Simulation summary

With HSE06 hybrid DFT, we obtain for BaCu2SiS4 in I-42m (on the lattice of SrCu2SiS4) a calculated band gap of 2.33 eV.

With DFT-LDA, we obtain for Zn2MgS3 in No. 160 a calculated lowest direct band-gap energy E_dir of 2.147 eV.

When Pt3Ti (Pm-3m) is measured, the volume is 14.80 Å³/atom (diffraction). With DFT (PBEsol), we obtain for L12 Pt3Ti a mean atomic volume of 14.8 Å³ per atom.

With MACE-MPA-0 (machine-learned potential), we obtain for MgAl2TiO6 in R3 a bulk modulus K of 189 GPa.

Calculations on ZnNiSi in No. 74 with DFT (PBEsol) yield a lowest q = 0 optical phonon frequency ν_opt (minus sign if imaginary) of -166.3 cm⁻¹.

Calculations on BaMnSO in P21/m (+2% biaxial strain in the (010) plane) with AK13 yield a largest local spin magnetic moment μ_spin of 4.348 μ_B.

With OFR2, we obtain for Mo3TaTi2 in No. 65 (+2% uniaxial strain parallel to [100]) a DOS near EF (about ±0.2 eV) of 1.453 states/eV per atom, an E(ε) − E(0) of 1.370 meV atom⁻¹ and a σ_uniaxial (tensile > 0) of 1.655 GPa.

Calculations on CuNb2CS2 in No. 156 with HSE06 hybrid DFT (remark: without LO-TO splitting) yield a highest Γ-point phonon frequency of 646 cm⁻¹.

With SevenNet-0 (machine-learned potential), we obtain for SnCu2BeSe3S in No. 1 a formation energy from the elements of -0.44 eV per atom.

Calculations on KGeO6I in P312 with PBEsol0 yield a lowest q = 0 optical phonon frequency ν_opt (minus sign if imaginary) of 106.5 cm⁻¹.

With rMS-RPBEl, we obtain for CaRh2InSi in I4mm (at 5 GPa) a DOS near EF (about ±0.2 eV) of 0.405 states/eV per atom.

Calculations on Ba2SeS2 in No. 12 with r2SCAN meta-GGA yield a direction-averaged hole mass mh (harmonic mean) of 0.917 m₀, a VRH shear modulus G of 17.21 GPa, a modulus of elasticity (Hill average) of 45.41 GPa, a largest normal-mode wavenumber at the simulation cell's Brillouin-zone center of 243.7 cm⁻¹, a ν (Hill average) of 0.320 and a speed of sound (longitudinal, polycrystalline) of 3.827 km s⁻¹.

With r2SCAN meta-GGA, we obtain for ScHfN in P3m1 a room-temperature resistivity of 50.9 μΩ-cm.

With BLYP, we obtain for In2Al2N3As in Pm (-2% biaxial strain in the (001) plane) a DOS near EF (about ±0.2 eV) of 0.202 states/eV per atom, an E(ε) − E(0) of 7.154 meV atom⁻¹ and a mean in-plane stress (negative in compression) of -3.396 GPa.

With optB88-vdW, we obtain for CoNiB2 in Amm2 a DOS near EF (about ±0.2 eV) of 0.527 states/eV per atom and a mean Fermi velocity ⟨vF⟩ of 3.228 10⁵ m/s.

With DFT-LDA, we obtain for WH (tungsten monohydride) in No. 194 (-4.5% (0001) biaxial strain) a lowest q = 0 optical phonon frequency ν_opt (minus sign if imaginary) of 151.5 cm⁻¹.

With DFT-LDA, we obtain for LuTaN2 in P63/mmc a DOS near EF (about ±0.2 eV) of 0.020 states/eV per atom.

Calculations on Cd2SnS3 in P-3m1 with DFT (PBEsol) (remark: without LO-TO splitting) yield a highest Γ-point phonon frequency of 252 cm⁻¹.

With LDA (VWN)+SOC, we obtain for Pt3Nb in No. 123 a calculated band gap of 0.00 eV.

Calculations on Tl4As3Bi in No. 215 with DFT (PBEsol) yield a calculated band gap of 0.00 eV.

Calculations on HgZn2S3 in Imm2 with r2SCAN meta-GGA yield a calculated lowest direct band-gap energy E_dir of 1.382 eV.

With PET-OMat-S (machine-learned potential), we obtain for PdIrYLa in No. 216 a lowest q = 0 optical phonon frequency ν_opt (minus sign if imaginary) of 56.13 cm⁻¹.

When unstrained CdSnAs2 (chalcopyrite, I-42d) is measured, the band gap is 0.26 eV (298 K). With HISS, we obtain for chalcopyrite cadmium tin arsenide in No. 122 (-0.5% (100) biaxial strain) a calculated lowest direct band-gap energy E_dir of 0.653 eV, an E(ε) − E(0) of 0.374 meV atom⁻¹ and a mean in-plane stress (negative in compression) of -0.418 GPa.

Calculations on Al3La2Si in No. 25 with r2SCAN meta-GGA yield a formation energy from the elements of -0.64 eV per atom.